D022 VAl3 (I4/mmm) / TM / V/N: 14.3 Å³/atom
Li2SnO3 (C2/c) / DFT-PBEsol / max. Γ phonon freq. (computed cell): 638.9 cm⁻¹
CuNO3 (R-3c) / MACE-MPA-0+D3(BJ) (machine-learned potential) / lowest zone-center optical phonon frequency (negative if imaginary): 71.88 cm⁻¹
HfVB4 (Pmma), 2 + 2 superlattice / DFT-PBEsol / bulk modulus: 271 GPa
Ni3Sn (I4/mmm) / DFT-PBEsol / in-plane ρ0 × λ (⊥ c): 12.69 10⁻¹⁶ Ω m² / product of resistivity and electron mean free path along the c direction: 6.043 10⁻¹⁶ Ω m²
YSc3In4 (I4/mmm) / DFT-HSE06 / formation energy: -0.51 eV atom⁻¹
ordered MgSe0.4Te0.6 (I-4m2), -1.6% uniaxial deformation along [001] / DFT (LDA) / V/N: 29.9 Å³/atom
WC-type MoP, +2% (11-20) biaxial strain, out-of-plane dimension fixed / DFT-r2SCAN (remark: without LO-TO splitting) / highest-frequency Γ mode without LO–TO splitting: 386 cm⁻¹; vs measured: unstrained MoP (P-6m2): highest zone-centre phonon 409 cm⁻¹ (single crystal, Raman at room temperature)
ordered Hf0.25Ti0.75S2 (R-3m) / DFT (LDA) / V/N: 18.7 Å³/atom
Cs2NaInI4 (P2/m), biaxial ε∥ = +3%, (001) plane / rVV10 / computed band gap: 2.54 eV
Ir2Rh (Immm) / DFT-r2SCAN / ρ(300 K): 6.5 μΩ-cm
MgInAlO4 (Imma) / DFT-r2SCAN / V/N: 11.1 Å³/atom
IrGa2 (Immm) / DFT-r2SCAN / electronic density of states near the Fermi level (within about 0.2 eV): 0.207 states/eV per atom / average electron speed at the Fermi level: 7.595 10⁵ m/s / intraband plasma frequency ωp (isotropic average): 5.035 eV / product of resistivity and electron mean free path, averaged over directions: 17.20 10⁻¹⁶ Ω m²
ordered Ga0.25Al0.75Sb0.25As0.75 (R3m) / DD-r²SCANH / computed minimum direct band gap: 1.578 eV
ordered Sn1.5Ge1.5C2 (R3m) / revTPSS / electronic density of states near the Fermi level (within about 0.2 eV): 0.258 states/eV per atom
ErAuCu4 (F-43m) / rMS-RPBEl / magnetic moment: 0.45 Bohr magnetons per atom
CsInBr2 (R-3m), +0.75% biaxial strain in the (0001) plane / rev-vdW-DF2 / V/N: 42.4 Å³/atom
ordered In0.25Ga0.25Al0.5N (I-4) / DFT-r2SCAN / V/N: 11.8 Å³/atom
TaIr (P4/mmm) / vdW-DF3-opt1 / formation energy: -0.59 eV atom⁻¹
SrCa2LaNi (P4/mmm), biaxial ε∥ = -2.25%, (100) plane / SevenNet-l3i5 (machine-learned potential) / elastic strain energy: 6.786 meV atom⁻¹ / direction-averaged in-plane stress σip (positive for tension): -1.364 GPa
Ga3Al3TeSe2S3 (P31m) / PET-OMat-S+D3(BJ) (machine-learned potential) / V/N: 23.7 Å³/atom
K6H4IBr (C2/m) / DFT-r2SCAN / ε(0): 7.2
ZnNbPt2 (P4/mmm) / r²SCAN-L / electronic density of states near the Fermi level (within about 0.2 eV): 0.396 states/eV per atom
Hf2ZrRh (P4/mmm) / vdW-DF3-opt2 / V/N: 19.3 Å³/atom